When MgZnHf2O6 [R3] is calculated with DFT (PBE), the theoretical smallest valence-to-conduction band gap at the same k-point is 4.319 eV.

We ran DFT (r2SCAN) on GeWO5 [I4mm] (on the lattice of SnWO5) and found that its theoretical smallest valence-to-conduction band gap at the same k-point is 1.601 eV.

When ScBiO2Te [I4mm] is calculated with PBE0, the theoretical smallest valence-to-conduction band gap at the same k-point is 3.080 eV.

We ran DFT (PBEsol) on LaTaO4 (lanthanum orthotantalate) [P-4m2] and found that its theoretical smallest valence-to-conduction band gap at the same k-point is 2.481 eV.

We ran HSE06@PBE on Au2PbS3 [Cc] (+0.5% uniaxial strain along [010]) and found that its theoretical smallest valence-to-conduction band gap at the same k-point is 0.832 eV.

When InGa2Al3N6 [P3m1] (-3% uniaxial strain along [0001], other dimensions held) is calculated with HSE06@PBE, the theoretical smallest valence-to-conduction band gap at the same k-point is 2.582 eV.

When HfO2 (hafnium(IV) oxide) [P4_2/nmc] (at 2 GPa) is calculated with PBE0@PBE, the theoretical smallest valence-to-conduction band gap at the same k-point is 7.301 eV. Experiment gives HfO2 (monoclinic, P21/c) at ambient pressure a smallest direct gap of 5.61 eV (powder, 300 K, diffuse reflectance).

When high cristobalite (silicon(IV) oxide) is calculated with GW (G0W0@PBE), the theoretical smallest valence-to-conduction band gap at the same k-point is 8.397 eV. Experiment gives SiO2 (P42/mnm) an optical gap of 8.75 eV (single crystal, 290 K, optical absorption threshold).

When gamma-CuBr [F-43m] is calculated with GW (G0W0@PBE), the theoretical smallest valence-to-conduction band gap at the same k-point is 1.083 eV. As measured, CuBr (F-43m) has a band gap of 3.05 eV (zinc blende, 298 K).

When AlB2N3 [R-3c] is calculated with SCAN, the theoretical smallest valence-to-conduction band gap at the same k-point is 3.355 eV.

When chalcopyrite CGSe (+1% uniaxial strain along [001]) is calculated with PBEsol+D3(BJ), the theoretical smallest valence-to-conduction band gap at the same k-point is 0.338 eV. When unstrained CuGaSe2 (chalcopyrite, I-42d) is measured, the band gap is 1.63 eV (298 K, one of two listed values).

We ran DFT (PBEsol) on ordered ZnS0.5Se0.5 [Cm] and found that its theoretical smallest valence-to-conduction band gap at the same k-point is 1.394 eV.

When ordered In0.5Ga0.5N [Pmn2_1] (+2% uniaxial strain along [010]) is calculated with HSE06@PBE, the theoretical smallest valence-to-conduction band gap at the same k-point is 1.174 eV. Experiment gives In0.5Ga0.5N (alloy, wurtzite, P63mc) a band gap of 1.75 eV (film, 295 K, optical absorption).

When ordered Ge0.125Si0.875 [R3m] (-0.8% biaxial strain in the (0001) plane) is calculated with DFT (PBEsol), the theoretical smallest valence-to-conduction band gap at the same k-point is 1.374 eV.

We ran DFT (PBEsol) on Y3AlN4 [R-3m] (on the lattice of Y3ScN4) and found that its theoretical smallest valence-to-conduction band gap at the same k-point is 1.203 eV.

We ran HSE06@PBE on InAlO3 [R3] (-1.5% biaxial strain in the (0001) plane) and found that its theoretical smallest valence-to-conduction band gap at the same k-point is 4.449 eV.

We ran DFT (LDA) on BaCl2 [P-62m] and found that its theoretical smallest valence-to-conduction band gap at the same k-point is 4.199 eV.

We ran DFT (r2SCAN) on KLuS2 (potassium lutetium sulfide) [R-3m] (at 1 GPa) and found that its theoretical smallest valence-to-conduction band gap at the same k-point is 3.533 eV.

When BaAl2TiO6 [P21/m] is calculated with HSE03, the theoretical smallest valence-to-conduction band gap at the same k-point is 3.206 eV.

We ran HSEsol on anatase titanium(IV) oxide [I4_1/amd] and found that its theoretical smallest valence-to-conduction band gap at the same k-point is 3.895 eV. Measurements on TiO2 (I41/amd) find a smallest direct gap of 3.98 eV (anatase, experiment quoted from earlier work).

When rock-salt magnesium telluride is calculated with hybrid DFT (HSE06), the theoretical smallest valence-to-conduction band gap at the same k-point is 3.060 eV. In experiments on MgTe (F-43m), the band gap is 3.5 eV (quoted in the Experimental column of Table 1).

We ran DFT (r2SCAN) on K2Ag2SeTe [P4mm] (+2.4% uniaxial strain along [001]) and found that its theoretical smallest valence-to-conduction band gap at the same k-point is 0.994 eV.

We ran HSE06@PBE on Hf2ZrO6 [Immm] and found that its theoretical smallest valence-to-conduction band gap at the same k-point is 5.446 eV.

When baddeleyite-type NbNO [P2_1/c] (-1.5% biaxial strain in the (001) plane) is calculated with r2SCAN+rVV10, the theoretical smallest valence-to-conduction band gap at the same k-point is 2.111 eV. Experimentally, NbNO (P21/c) has a band gap of 2.1 eV (film).